With HISS, we obtain for BeGa2O4 (space group No. 62) a calculated electronic band gap at the HISS level of 6.52 eV and a calculated excess of the smallest direct bandgap over the fundamental bandgap at the HISS level of 0.00 eV.
Calculations on wurtzite BeO with HISS yield a calculated electronic band gap at the HISS level of 10.80 eV and a calculated excess of the smallest direct bandgap over the fundamental bandgap at the HISS level of 0.00 eV. Experiment gives BeO (P63mc) a band gap of 10.6 eV.
With HISS, we obtain for Mg3Al4C4S (space group P63/mmc) a calculated electronic band gap at the HISS level of 2.94 eV and a calculated excess of the smallest direct bandgap over the fundamental bandgap at the HISS level of 1.14 eV.
With HISS, we obtain for ZnSi4C3N2 (space group No. 119) a calculated electronic band gap at the HISS level of 3.30 eV and a calculated excess of the smallest direct bandgap over the fundamental bandgap at the HISS level of 0.07 eV.
With HISS, we obtain for LaGaN2 (space group Pna21) a calculated electronic band gap at the HISS level of 3.80 eV and a calculated excess of the smallest direct bandgap over the fundamental bandgap at the HISS level of 0.11 eV.
Calculations on ZnAl3SiN5 (space group No. 17) with HISS yield a calculated electronic band gap at the HISS level of 4.86 eV and a calculated excess of the smallest direct bandgap over the fundamental bandgap at the HISS level of 0.22 eV.
With HISS, we obtain for Nowotny–Juza LiMgAs a calculated electronic band gap at the HISS level of 2.22 eV and a calculated excess of the smallest direct bandgap over the fundamental bandgap at the HISS level of 0.71 eV.
With HISS, we obtain for As2TeS2 (space group No. 5) a calculated electronic band gap at the HISS level of 1.96 eV and a calculated excess of the smallest direct bandgap over the fundamental bandgap at the HISS level of 0.11 eV.
Calculations on GaAsO4 (space group No. 109) with HISS yield a calculated electronic band gap at the HISS level of 3.45 eV and a calculated excess of the smallest direct bandgap over the fundamental bandgap at the HISS level of 0.00 eV.
Calculations on BeSiP2 (space group No. 122) with HISS yield a calculated electronic band gap at the HISS level of 2.21 eV and a calculated excess of the smallest direct bandgap over the fundamental bandgap at the HISS level of 0.00 eV.
With HISS, we obtain for Cd2Si3Se7S (space group No. 1) a calculated electronic band gap at the HISS level of 3.35 eV and a calculated excess of the smallest direct bandgap over the fundamental bandgap at the HISS level of 0.00 eV.
Calculations on CdSiSe2S (space group C2221) with HISS yield a calculated electronic band gap at the HISS level of 3.65 eV and a calculated excess of the smallest direct bandgap over the fundamental bandgap at the HISS level of 0.04 eV.
With HISS, we obtain for wurtzite BAs a calculated electronic band gap at the HISS level of 2.08 eV and a calculated excess of the smallest direct bandgap over the fundamental bandgap at the HISS level of 1.36 eV. Measurements on BAs (zincblende, F-43m) find a band gap of 1.83 eV (single crystal, UV-Vis transmission).
With HISS, we obtain for Be2PH (space group No. 122) a calculated electronic band gap at the HISS level of 0.00 eV.
Calculations on SiC7 (space group No. 215) with HISS yield a calculated electronic band gap at the HISS level of 4.41 eV and a calculated excess of the smallest direct bandgap over the fundamental bandgap at the HISS level of 0.24 eV.
With HISS, we obtain for ZnIn2GeN4 (space group I-42m) a calculated electronic band gap at the HISS level of 2.27 eV and a calculated excess of the smallest direct bandgap over the fundamental bandgap at the HISS level of 0.00 eV.
Calculations on ZnAl2GeN4 (space group Pmn21) with HISS yield a calculated electronic band gap at the HISS level of 5.34 eV and a calculated excess of the smallest direct bandgap over the fundamental bandgap at the HISS level of 0.00 eV.
With HISS, we obtain for CuBe2BSe4 (space group No. 121) a calculated electronic band gap at the HISS level of 3.43 eV and a calculated excess of the smallest direct bandgap over the fundamental bandgap at the HISS level of 0.00 eV.
With HISS, we obtain for YCuSeS (space group P3m1) a calculated electronic band gap at the HISS level of 2.48 eV and a calculated excess of the smallest direct bandgap over the fundamental bandgap at the HISS level of 0.80 eV.
With HISS, we obtain for CdP2 (space group No. 36) a calculated electronic band gap at the HISS level of 1.72 eV and a calculated excess of the smallest direct bandgap over the fundamental bandgap at the HISS level of 0.17 eV. Experimentally, CdP2 (P43212) has a band gap of 2.06 eV (single crystal, 300 K).
With HISS, we obtain for Cd2Si3Se8 (space group No. 81) a calculated electronic band gap at the HISS level of 3.24 eV and a calculated excess of the smallest direct bandgap over the fundamental bandgap at the HISS level of 0.00 eV.
Calculations on HgGeF6 (space group No. 84) with HISS yield a calculated electronic band gap at the HISS level of 5.49 eV and a calculated excess of the smallest direct bandgap over the fundamental bandgap at the HISS level of 0.13 eV.
Calculations on CdSnP2 (space group No. 115) with HISS yield a calculated electronic band gap at the HISS level of 1.10 eV and a calculated excess of the smallest direct bandgap over the fundamental bandgap at the HISS level of 0.00 eV. When CdSnP2 (phase not stated) is measured, the band gap is 1.23 eV (77 K, direct, photoluminescence).
With HISS, we obtain for LiGaO2 (space group No. 122) a calculated electronic band gap at the HISS level of 6.05 eV and a calculated excess of the smallest direct bandgap over the fundamental bandgap at the HISS level of 0.00 eV. Measurements on LiGaO2 (orthorhombic, Pna21) find a band gap of 5.6 eV.